We ran LDA (VWN) on Hf (space group Im-3m, No. 229) and found that its computed E_gap is 0.00 eV. Experimentally, Hf (hcp, P63/mmc) has a band gap of 0 eV (a metal, no gap).
When KBiO2 (space group R-3m) (at 15 GPa) is calculated with DFT (PBEsol), the computed E_gap is 0.91 eV.
We ran SevenNet-l3i5 (machine-learned potential) on SnZnSeTe (space group P3m1) and found that its volume per atom is 32.2 Å³ per atom.
When CdSnS3 (space group R32, No. 155) is calculated with DFT (PBEsol), the volume per atom is 22.0 Å³ per atom.
When Tl2Ga2SeTe3 (space group Fmm2, No. 42) is calculated with DFT (PBE), the enthalpy of formation is -0.41 eV per atom.
When colquiriite-type LiCaCrF6 (↑↓↑↓ spin stacking of (0001) planes) is calculated with DFT (PBEsol), the maximum local spin moment is 2.796 μB and the total energy with respect to the ferromagnetically initialized calculation is 0.08 meV per Cr atom.
We ran DFT (PBEsol) on LaLuO3 (space group C2/m, No. 12) (uniaxial [100] strain of -1%) and found that its computed E_gap is 3.78 eV. Measurements on unstrained LaLuO3 (perovskite, Pnma) find an optical gap of 5.6 eV.
When RbBr (space group P63/mmc, No. 194) is calculated with PBE0, the computed minimum direct band gap is 5.878 eV. In the lab, RbBr (Fm-3m) shows a band gap of 7.2 eV.
We ran DFT (PBEsol) on B2 PdMn (space group Pm-3m, No. 221) (under biaxial strain of -1.5% in the (110) plane) and found that its volume per atom is 14.0 Å³ per atom. Experiment gives unstrained PdMn (Pm-3m) a volume of 15.63 Å³/atom (diffraction).
We ran r2SCAN meta-GGA on AlBAs2 (space group I212121) (-3% uniaxial strain along [001]) and found that its harmonic average of the effective mass of holes over crystal directions is 0.243 m_0, its elastic strain energy is 5.801 meV atom⁻¹ and its axial stress under uniaxial loading (tensile positive) is -3.325 GPa.
We ran PET-OMat-S (machine-learned potential) on Ga4N3P (space group P3m1, No. 156) and found that its volume per atom is 13.7 Å³ per atom.
When WAs (space group I41md, No. 109) is calculated with DFT-LDA, the bulk modulus is 230 GPa.
When WC-type MoC (P = 6 GPa) is calculated with DFT-LDA, the volume per atom is 9.9 Å³ per atom.
When CuHfN2 (space group P3m1) is calculated with rSCAN, the density of electronic states g(E) within roughly 0.2 eV on either side of the Fermi level is 0.826 states/eV per atom and the average vF is 2.603 10⁵ m/s.
We ran DFT (PBEsol) on Ni2AgIn (space group P-6m2) (+1.5% biaxial strain in the (0001) plane) and found that its lattice constant a is 5.079 Å, its lattice constant c is 8.651 Å, its mass per unit volume is 8.767 g/cm^3, its average nearest-neighbor distance ⟨dNN⟩ is 2.574 Å, its shortest bond length from In to its first coordination sphere is 2.594 Å and its distance from indium to the furthest atom in its first coordination sphere is 3.286 Å.
We ran SevenNet-0 (machine-learned potential) on L10 NiFe (space group P4/mmm, No. 123) (uniaxial [001] strain of +0.8%) and found that its lowest ω_opt(Γ) (< 0 if imaginary) is 169.9 cm⁻¹.
We ran PBE+D3(BJ) on 1T-PtSe2 (space group P-3m1, No. 164) (under biaxial strain of +1.2% in the (0001) plane) and found that its density of electronic states g(E) within roughly 0.2 eV on either side of the Fermi level is 0.251 states/eV per atom, its elastic strain energy is 3.255 meV atom⁻¹ and its average in-plane stress (σxx + σyy)/2 (tensile > 0) is 2.260 GPa.
We ran SevenNet-0 (machine-learned potential) on MnGa2SnO6 (space group P-6m2, No. 187) and found that its volume per atom is 12.3 Å³ per atom.
We ran PBE0 on In5Al2GaS8 (space group C2, No. 5) (remark: doubtful: the run may have ended in a false, metastable or unconverged electronic or spin state) and found that its computed E_gap is 0.00 eV.
When PbSnI4 (space group R-3m, No. 166) (under biaxial strain of +1.5% in the (0001) plane) is calculated with rev-vdW-DF2, the computed minimum direct band gap is 1.852 eV.
We ran PET-OMat-S (machine-learned potential) on Mg6Zn2GaN (space group P4/mmm, No. 123) and found that its volume per atom is 20.8 Å³ per atom.
When TaNbP2 (space group Imm2, No. 44) is calculated with SevenNet-l3i5 (machine-learned potential) (remark: without LO-TO splitting), the highest-frequency Γ mode without LO–TO splitting is 326 cm⁻¹.
We ran PET-MAD-S 1.6+D3(BJ) (machine-learned potential) on AsPN2F4 (space group Cm, No. 8) (remark: without LO-TO splitting) and found that its highest-frequency Γ mode without LO–TO splitting is 1222 cm⁻¹.
When Na2KScF6 (space group Fm-3m, No. 225) is calculated with DFT (PBE), the volume per atom is 18.1 Å³ per atom.
When Pd3Fe (space group Fm-3m, No. 225) is calculated with vdW-DF (remark: doubtful: it includes the strain energy of another functional's geometry), the enthalpy of formation is -0.04 eV per atom. In the lab, Pd3Fe (Pm-3m) shows a formation enthalpy of -63.99 kJ/mol, or -0.1658 eV/atom (high-temperature direct synthesis calorimetry).
We ran DFT (PBEsol) on δ′-NbN (space group P63/mmc) and found that its volume per atom is 10.5 Å³ per atom. As measured, it has a volume of 10.55 Å³/atom (diffraction).
When GaAlNSb (space group R3m) is calculated with DFT (PBE), the density of electronic states g(E) within roughly 0.2 eV on either side of the Fermi level is 0.256 states/eV per atom.
We ran DFT (PBE) on HfV3O8 (space group P2/m, No. 10) and found that its mass per unit volume is 5.878 g/cm^3, its average nearest-neighbor distance ⟨dNN⟩ is 1.945 Å, its lattice constant a is 4.653 Å, its b is 2.982 Å, its lattice constant c is 9.353 Å and its β (conventional cell) is 90.31 °.
We ran PW91 on Cd3Hg2Zn2Te7 (space group R3m, No. 160) (under biaxial strain of +1.5% in the (0001) plane) and found that its volume per atom is 34.3 Å³ per atom.
When Ag3AuCl4 (space group P-43m, No. 215) is calculated with B3LYP, the computed E_gap is 2.04 eV.
We ran DFT (PBEsol) on ScLuF6 (space group P2/m, No. 10) and found that its ⟨d⟩ from the Sc site to its 8 NNs is 2.167 Å.
We ran DFT-LDA on MoB (space group I41/amd, No. 141) (under biaxial strain of -2.4% in the (001) plane) and found that its average in-plane stress (σxx + σyy)/2 (tensile > 0) is -17.59 GPa.